Calculated properties

Task: estimate the HSE result for a Sn-for-In substitution (SnIn) in rhombohedral InAl4AsSb4 (R3m) (1 of 4 replaced).
Answer: theoretical largest energy gap near the Fermi level 0.682 eV and theoretical E_LUMO − E_HOMO 0.000 eV

Q: What does GGA-PBEsol give for a Bi-for-Ca substitution (BiCa) (site 1 of 2) in monoclinic CaMoO4 (C2/m) (1 of 4 replaced)?
A: The theoretical largest energy gap near the Fermi level is 2.677 eV and the theoretical E_LUMO − E_HOMO is 0.482 eV.
In the lab, undoped CaMoO4 (tetragonal scheelite, I41/a) shows a band gap of 3.79 eV (powder, UV-vis diffuse reflectance).

Q: What does SCAN0 give for La substituting for Ba in Ba2OsInO6 (Fm-3m) (1 in 8) (remark: not the ground state; doubtful)?
A: The theoretical largest energy gap near the Fermi level is 1.293 eV.

Task: estimate the GGA-PBEsol result for Zn substituting for Ge in Y2GeO5 (C2/c) (1 in 4).
Answer: theoretical largest energy gap near the Fermi level 3.567 eV and theoretical E_LUMO − E_HOMO 0.253 eV

Q: What does HSE06+D3(BJ) give for Sn2Ge2S3Se5 (P3m1)?
A: The theoretical largest energy gap near the Fermi level is 0.495 eV and the theoretical E_LUMO − E_HOMO is 0.495 eV.

Task: estimate the HSE result for Hg substituting for Cu in CuBS2 (I-42d) (1 in 8).
Answer: theoretical largest energy gap near the Fermi level 2.240 eV and theoretical E_LUMO − E_HOMO 0.000 eV
In the lab, CuBS2 (I-42d) shows an optical gap of 3.61 eV (at an unstated temperature, by diffuse reflectance, on a powder).

Q: What does HISS+SOC give for monoclinic HgWO4 (C2/c)?
A: The theoretical largest energy gap near the Fermi level is 4.438 eV and the theoretical E_LUMO − E_HOMO is 4.438 eV.

Q: What does HSE give for Ba6SSe5 (C2/m)?
A: The theoretical largest energy gap near the Fermi level is 2.887 eV and the theoretical E_LUMO − E_HOMO is 2.887 eV.

Q: What does vdW-DF-C09 give for SrZn2F6 (C2/m)?
A: The theoretical largest energy gap near the Fermi level is 4.744 eV and the theoretical E_LUMO − E_HOMO is 4.744 eV.

Q: What does HSE give for Rh substituting for Ti in rutile TiO2 (P42/mnm) (1 in 16) (remark: doubtful)?
A: The theoretical largest energy gap near the Fermi level is 1.525 eV.
Experimentally, undoped TiO2 (rutile, P42/mnm) has a band gap of 3.0 eV.

Task: estimate the ωB97X result for a Ga-for-Mg substitution (GaMg) in cubic Mg6TiO8 (Fm-3m) (with 16.7% gallium) (remark: doubtful).
Answer: theoretical largest energy gap near the Fermi level 6.562 eV

Q: What does r²SCANh give for a Sc-for-Al substitution (ScAl) in chalcopyrite AgAlS2 (I-42d) (with 6.25% scandium)?
A: The theoretical largest energy gap near the Fermi level is 3.181 eV and the theoretical E_LUMO − E_HOMO is 3.181 eV.
As measured, undoped AgAlS2 (chalcopyrite, I-42d) has a band gap of 3.13 eV.

Q: What does HSE give for a neutral H vacancy (VH) in orthorhombic Li2SrAsH (Cmcm) (supercell size: 40 atoms)?
A: The theoretical largest energy gap near the Fermi level is 1.182 eV, the theoretical E_LUMO − E_HOMO is 1.182 eV, the total spin magnetic moment of the cell is 1 μB and the maximum local spin moment is 0.059 μB.

Task: estimate the DD-RSH-CAM result for a Pd-for-Cu substitution (PdCu) in chalcopyrite CuBSe2 (with 6.25% palladium) (remark: doubtful).
Answer: theoretical largest energy gap near the Fermi level 1.576 eV

Task: estimate the r²SCAN result for a Cl-for-F substitution (ClF) (site 1 of 2) in a sheet of PdTaF6 (1 of 24 replaced).
Answer: theoretical largest energy gap near the Fermi level 1.627 eV and theoretical E_LUMO − E_HOMO 0.000 eV

Task: estimate the HSEsol result for a N-for-O substitution (NO) (site 1 of 4) in monoclinic LiScAs2O7 (C2) (1 of 21 replaced).
Answer: theoretical largest energy gap near the Fermi level 2.989 eV, theoretical E_LUMO − E_HOMO 2.814 eV, total spin magnetic moment of the cell 1 μB and maximum local spin moment 0.666 μB